We ran r2SCAN on monoclinic HRbSn (P2$_{1}$/m, No. 11) and found that its hole mass (harmonic mean over directions) is 0.722 m_e.

When Sr6S5Se (C2/m) is calculated with MACE-MPA-0 (machine-learned potential), the volume is 28 Å³/atom.

We ran PBEsol on Rb2SeCl4Br2 (I4/mmm) and found that its bulk modulus is 14 GPa.

We ran rev-vdW-DF2 on Lu4S4TeSe (C2/m) and found that its energy of formation is -2.0 eV/atom.

When rhombohedral Br$_{6}$KPb$_{2}$Tl (R3, No. 146) is calculated with PBEsol, the elastic constant C13 is 17.78 GPa, the elastic constant C33 is 20.40 GPa, the elastic constant C44 is 7.30 GPa, the Poisson's ratio (Hill average) is 0.390, the longitudinal speed of sound in a polycrystal is 2.308 km/s and the transverse speed of sound in a polycrystal is 0.980 km/s.

We ran r2SCAN on rhombohedral Pd$_{3}$PtSr$_{2}$ (R$\bar{3}$m, No. 166) (ε$_{biax}$ = -0.8% in the (10$\bar{1}$0) plane) and found that its calculated band gap is 0.0 eV.

When cubic CoMn$_{2}$Sn (F$\bar{4}$3m, No. 216) (ε_[111] = +1.2%, uniaxial) is calculated with WC, the net moment is 1.9 μB/atom. As measured, unstrained CoMn2Sn (F-43m) has a saturation moment per atom of 0.745 μB (polycrystal, 5 K, SQUID).

When HfWSe2Te2 (P3m1) is calculated with LDA, the density of states within about 0.2 eV of the Fermi level is 0.327 states/eV per atom.